With r²SCAN, we obtain for orthorhombic CaNbIr₂Zn (space group F222) a calculated E_gap of 0.00 eV. Calculations on a (010) slab of Sc₂NiAs (~9 Å thick, indexed on the ordered crystal's axes, outermost Ni replaced by Pt) with HSE06 yield a calculated E_gap of 0.00 eV. Calculations on the (110) surface of Y3Cu2Zn4 (space group C2/m) (7.9 Å film) with WC yield a calculated E_gap of 0.00 eV. Calculations on trigonal HgMg₂Se₂Te (space group P3m1) with B3PW91 yield a calculated E_gap of 1.48 eV. Calculations on orthorhombic MgH₂OCl₂(001) (space group Pnma) (film thickness 5.6 Å) with HSE06 yield a calculated E_gap of 5.34 eV. With r²SCAN, we obtain for monoclinic Ag₆AsPSe₈ (space group Pm) a calculated E_gap of 0.49 eV. Calculations on tetragonal SrLa₂S₂F₄(100) (space group I4/mmm) (film thickness 6.0 Å) with PBEsol yield a calculated E_gap of 1.62 eV. With HSE06, we obtain for orthorhombic RbLiO(100) (space group Pnma) (film thickness 9.7 Å) a calculated E_gap of 1.96 eV. Calculations on rhombohedral NaLuPo₂ (space group R-3m) with optPBE-vdW yield a calculated E_gap of 1.12 eV. With LDA, we obtain for tetragonal RuNi₄Al₅(110) (space group P4/m) (film thickness 13.6 Å) a calculated E_gap of 0.00 eV. With HSE06, we obtain for LiVSi₂O₆ clinopyroxene(001) (space group C2/c) (film thickness 9.9 Å) a calculated E_gap of 2.58 eV. Experiment gives In0.6Al0.4P (alloy, P63mc) a band gap of 2.23 eV (nanostructure, 300 K, photoluminescence). With r²SCAN, we obtain for monoclinic ordered In₀.₆Al₀.₄P (space group C2) a calculated E_gap of 2.01 eV.